First-principles data

carbon diselenide (space group #64) was studied in DFT-LDA (remark: doubtful: it relaxed to a cell whose proportions differ from the given one's by over 8%; without LO-TO splitting), where its maximum zone-center phonon frequency (no LO-TO splitting) equals 1293 1/cm.

Sc2ZnAl (space group #51) was studied in SevenNet-0 (machine-learned potential) (remark: without LO-TO splitting), where its maximum zone-center phonon frequency (no LO-TO splitting) equals 238 1/cm.

CsTl2TaO4 (space group Cm) was studied in GGA-PBEsol (remark: without LO-TO splitting), where its maximum zone-center phonon frequency (no LO-TO splitting) equals 843 1/cm.

Within r²SCAN, Na2LiSbSe4 (space group I-4) (on the lattice of Na2LiPSe4) (remark: without LO-TO splitting) is found to have a maximum zone-center phonon frequency (no LO-TO splitting) of 417 1/cm.

Within r²SCAN+D3(BJ), magnesium telluride (space group #166) (remark: without LO-TO splitting) is found to have a maximum zone-center phonon frequency (no LO-TO splitting) of 261 1/cm.

HfZrMoRh (space group #99) (under an applied pressure of 6 GPa) was studied in GGA-PBEsol (remark: without LO-TO splitting), where its maximum zone-center phonon frequency (no LO-TO splitting) equals 225 1/cm.

Hg2SnSiBi4 (space group #82) was studied in GGA-PBEsol (remark: without LO-TO splitting), where its maximum zone-center phonon frequency (no LO-TO splitting) equals 275 1/cm.

MgPb3SnSe5 (space group R3m) (on the lattice of MgPb3SnS5) was studied in r²SCAN (remark: without LO-TO splitting), where its maximum zone-center phonon frequency (no LO-TO splitting) equals 262 1/cm.

RbK3N4F2 (space group Cm) was studied in r²SCAN (remark: without LO-TO splitting), where its maximum zone-center phonon frequency (no LO-TO splitting) equals 1944 1/cm.

cinnabar-phase cadmium telluride (ε_[1-100] = -0.5%, uniaxial) was studied in r²SCAN (remark: without LO-TO splitting), where its maximum zone-center phonon frequency (no LO-TO splitting) equals 161 1/cm. Experimentally, unstrained CdTe (F-43m) has a highest zone-centre phonon of 141 cm⁻¹ (Raman scattering).

orthorhombic potassium niobate (biaxial ε∥ = -1.2%, (001) plane) was studied in GGA-PBEsol (remark: without LO-TO splitting), where its maximum zone-center phonon frequency (no LO-TO splitting) equals 598 1/cm. In experiments on unstrained KNbO3 (orthorhombic perovskite, Amm2), the highest zone-centre phonon is 602 cm⁻¹ (ceramic, 300 K, Raman scattering).

barium aluminate (space group #182) (ε_[1-100] = +1.5%, uniaxial) was studied in PET-MAD-S 1.6+D3(BJ) (machine-learned potential) (remark: without LO-TO splitting), where its maximum zone-center phonon frequency (no LO-TO splitting) equals 972 1/cm.

MgCd3S3Se (space group #156) (under an applied pressure of 1 GPa) was studied in PET-MAD-S 1.6 (machine-learned potential) (remark: without LO-TO splitting), where its maximum zone-center phonon frequency (no LO-TO splitting) equals 329 1/cm.

Within r²SCAN+D3(BJ), CdI2-type hafnium disulfide (under an applied pressure of 8 GPa) (remark: without LO-TO splitting) is found to have a maximum zone-center phonon frequency (no LO-TO splitting) of 376 1/cm. Experimentally, HfS2 (1T, P-3m1) at ambient pressure has a highest zone-centre phonon of 337.4 cm⁻¹ (single crystal, 300 K, Raman scattering).

Within DFT-LDA, ordered Cd0.25Zn0.75Te (space group #115) (remark: without LO-TO splitting) is found to have a maximum zone-center phonon frequency (no LO-TO splitting) of 198 1/cm.

Within r²SCAN, ScBiO4 (space group #15) (remark: without LO-TO splitting) is found to have a maximum zone-center phonon frequency (no LO-TO splitting) of 646 1/cm.

Within Stillinger-Weber (force field), CdZn5S4Te2 (space group #156) (remark: without LO-TO splitting) is found to have a maximum zone-center phonon frequency (no LO-TO splitting) of 442 1/cm.

Rb2KAu3Bi2 (space group #166) (under an applied pressure of 1 GPa) was studied in MACE-MPA-0 (machine-learned potential) (remark: without LO-TO splitting), where its maximum zone-center phonon frequency (no LO-TO splitting) equals 156 1/cm.

3R-niobium disulfide (space group #160) (strained +0.75% in shear between [11-20] and [1-100]) was studied in rVV10 (remark: without LO-TO splitting), where its maximum zone-center phonon frequency (no LO-TO splitting) equals 370 1/cm. As measured, unstrained NbS2 (3-layer polytype, R3m) has a highest zone-centre phonon of 450 cm⁻¹ (Raman spectroscopy).

Ni7Ge (space group #225) was studied in r²SCAN (remark: without LO-TO splitting), where its maximum zone-center phonon frequency (no LO-TO splitting) equals 311 1/cm.

Be2Si2P3Sb (space group #5) was studied in PET-OMat-S (machine-learned potential) (remark: without LO-TO splitting), where its maximum zone-center phonon frequency (no LO-TO splitting) equals 572 1/cm.

Mg5Se3Te2 (space group Imm2) was studied in PET-OMAD-S (machine-learned potential) (remark: without LO-TO splitting), where its maximum zone-center phonon frequency (no LO-TO splitting) equals 291 1/cm.

B1 scandium monosulfide (ε_[001] = -1.5%, uniaxial) was studied in PET-MAD-S 1.6 (machine-learned potential) (remark: without LO-TO splitting), where its maximum zone-center phonon frequency (no LO-TO splitting) equals 356 1/cm.

HfPtAl (space group #194) (constrained to the TiPtAl lattice) was studied in r²SCAN (remark: without LO-TO splitting), where its maximum zone-center phonon frequency (no LO-TO splitting) equals 367 1/cm.